Computed values

With r2SCAN+rVV10, we obtain for Bi2Se3 (space group Cm) a static dielectric constant of 311. When Bi2Se3 (rhombohedral tetradymite, R-3m) is measured, the static permittivity is 113 (in the basal plane).